Task: estimate the r2SCAN meta-GGA result for In$_{3}$ScB$_{3}$ (R3m) (under biaxial strain of +1.5% in the (0001) plane).
Answer: average DOS within approximately ±0.2 eV of the Fermi level 0.352 states/eV per atom

Q: What does DFT (PBEsol) give for LaLuB6C6 (R3m)?
A: The average DOS within approximately ±0.4 eV of the Fermi level is 0.220 states/eV per atom.

Task: estimate the MACE-MPA-0+D3(BJ) (machine-learned potential) result for NbBiLi$_{2}$O$_{6}$ (R3) (under biaxial strain of -2% in the (10-10) plane).
Answer: energy relative to the unstrained structure 6.278 meV atom⁻¹ and average in-plane stress (σ$_{xx}$ + σ$_{yy}$)/2 (tensile > 0) -4.505 GPa

Task: estimate the revTPSS result for Zr$_{3}$Si$_{3}$N$_{8}$ (Pm).
Answer: computed lowest direct band-gap energy E$_{dir}$ 2.004 eV

Q: What does r2SCAN meta-GGA give for AlTi$_{3}$Ge (Pm-3m)?
A: The volume is 20 Å3/atom.

Task: estimate the Stillinger-Weber (force field) result for ZnCd$_{2}$S$_{2}$Se (I-4m2) (under biaxial strain of +1% in the (001) plane) (remark: without LO-TO splitting).
Answer: highest optical phonon frequency at Γ 427 cm⁻¹

Q: What does r2SCAN+D3(BJ)-ATM give for ordered Zr$_{0.8}$Hf$_{0.2}$O$_{2}$ (Immm) (remark: doubtful)?
A: The hole effective mass (harmonic mean over directions) is 0.713 m_0.

Task: estimate the MACE-MPA-0 (machine-learned potential) result for InPdLi$_{2}$ (F-43m) (remark: without LO-TO splitting).
Answer: highest optical phonon frequency at Γ 344 cm⁻¹

Q: What does rigid-ion Morse (force field) give for Ruddlesden-Popper ZrSr$_{2}$O$_{4}$ (I4/mmm)?
A: The minimum optical phonon frequency ω$_{min}$ at the Γ point (imaginary modes negative) is 73.37 cm⁻¹.

Task: estimate the SevenNet-0 (machine-learned potential) result for AuGaO2 (P3m1).
Answer: volume 14 Å3/atom

Task: estimate the DFT (PBEsol) result for ScInAl2O6 (R3).
Answer: static ε$_{r}$ 14

Q: What does PET-OMat-S (machine-learned potential) give for coesite (SiO$_{2}$) (under biaxial strain of +0.75% in the (001) plane)?
A: The volume is 12 Å3/atom.
Experimentally, unstrained SiO2 (C2/c) has a volume of 11.38 Å³/atom (diffraction).

Q: What does DFT (PBEsol) give for NiPtFe$_{2}$ (Cmmm) (under biaxial strain of +3% in the (010) plane)?
A: The length of lattice vector a is 5.278 Å, the b is 7.089 Å, the lattice parameter c is 2.686 Å, the density ρ is 12.07 g/cm^3, the average distance from each atom to its closest neighbor is 2.586 Å and the shortest center-to-vertex distance in the Fe coordination polyhedron is 2.586 Å.

Task: estimate the DFT (PBEsol) result for a two-dimensional crystal of PbSrPCl.
Answer: average distance from each atom to its closest neighbor 2.812 Å, vertical distance between the top and bottom atoms 4.798 Å, length of lattice vector a 4.164 Å and ⟨d⟩ from the Cl site to its 3 NNs 2.839 Å

Q: What does DFT (PBEsol) give for a two-dimensional crystal of Sn$_{3}$PbO$_{4}$ (+2.4% uniaxial strain along the shortest lattice vector, other dimensions fixed)?
A: The energy relative to the unstrained structure is 2.160 meV atom⁻¹ and the in-plane uniaxial stress (+ tensile, − compressive) is 0.942 N/m.

Q: What does LDA+U give for FeNa$_{3}$O$_{4}$ (Pmn2$_{1}$) (under biaxial strain of +1.6% in the (001) plane)?
A: The highest spin moment of any atom is 2.471 Bohr magnetons.

Q: What does DFT (PBE) give for Ni$_{3}$BAs (Cmcm)?
A: The volume is 11 Å3/atom.

Q: What does DFT (PBE) give for AlGa$_{2}$Sb$_{3}$ (P3m1) (P3m1 atomic arrangement with 33% mixed pairs)?
A: The ΔE$_{f}$ is -0.1 eV atom⁻¹.

Q: What does r2SCAN meta-GGA give for ordered ScIn$_{0.5}$Al$_{0.5}$O$_{3}$ (P-6m2) (at the lattice parameters of Sc$_{2}$YAlO$_{6}$)?
A: The hole effective mass (harmonic mean over directions) is 1.338 m_0.

Q: What does DFT (PBEsol) give for ZrSi$_{3}$C$_{2}$Ge$_{2}$ (P3m1) (at 5 GPa)?
A: The length of lattice vector a is 3.072 Å, the lattice parameter c is 13.89 Å, the density ρ is 5.041 g/cm^3, the average distance from each atom to its closest neighbor is 2.106 Å, the shortest center-to-vertex distance in the Zr coordination polyhedron is 2.630 Å and the distance from Zr to its farthest first-shell neighbor is 3.072 Å.

Q: What does MACE-MPA-0 (machine-learned potential) give for HgSiCS (P3m1) (remark: doubtful: it relaxed to a cell whose proportions differ from the given one's by over 8%)?
A: The minimum optical phonon frequency ω$_{min}$ at the Γ point (imaginary modes negative) is 41.94 cm⁻¹.

Q: What does PBEsol+D3 give for alpha-SnO (P4/nmm)?
A: The average DOS within approximately ±0.2 eV of the Fermi level is 0.041 states/eV per atom.

Task: estimate the rSCAN result for ordered Hf$_{0.5}$Ti$_{0.5}$VO$_{4}$ (C222) (under biaxial strain of -1.5% in the (010) plane).
Answer: total magnetic moment per atom 0.2 μB/atom

Task: estimate the DFT (PBEsol) result for Re$_{3}$VZrHf (P6$_{3}$mc) (under biaxial strain of -1.5% in the (0001) plane).
Answer: volume 16 Å3/atom

Task: estimate the GW (G₀W₀@PBE) result for orthorhombic TiBaO$_{3}$.
Answer: computed band-gap energy 4.0 eV
Measurements on TiBaO3 (P4mm) find a band gap of 3.23 eV.

Q: What does CHGNet 0.3.0+D3(BJ) (machine-learned potential) give for LiAsF$_{6}$ (R-3) (under biaxial strain of +3% in the (10-10) plane)?
A: The energy relative to the unstrained structure is 3.125 meV atom⁻¹ and the average in-plane stress (σ$_{xx}$ + σ$_{yy}$)/2 (tensile > 0) is 1.378 GPa.

Task: estimate the r2SCAN meta-GGA result for ordered Mg$_{0.5}$Zn$_{0.5}$ (Pm-3m).
Answer: average DOS within approximately ±0.2 eV of the Fermi level 0.295 states/eV per atom and mean magnitude of the group velocity on the Fermi surface 13.23 10⁵ m/s

Q: What does PET-OMat-S+D3(BJ) (machine-learned potential) give for In$_{4}$BAs$_{2}$Sb$_{3}$ (Cm)?
A: The volume is 28 Å3/atom.

Q: What does DFT (PBE) give for Ti$_{2}$PbSrO$_{6}$ (I-42m) (under biaxial strain of +1.5% in the (110) plane)?
A: The energy relative to the unstrained structure is 4.996 meV atom⁻¹ and the average in-plane stress (σ$_{xx}$ + σ$_{yy}$)/2 (tensile > 0) is 4.472 GPa.

Task: estimate the GW (G₀W₀@PBE) result for BeNaSb (P6$_{3}$/mmc) (under biaxial strain of -2.4% in the (0001) plane).
Answer: computed lowest direct band-gap energy E$_{dir}$ 2.014 eV

Q: What does DFT (PBEsol) give for WZr$_{4}$C$_{5}$ (R-3m)?
A: The average DOS within approximately ±0.2 eV of the Fermi level is 0.242 states/eV per atom.

Q: What does rVV10 give for AuInB$_{2}$C$_{2}$ (P-3m1)?
A: The average DOS within approximately ±0.2 eV of the Fermi level is 0.364 states/eV per atom.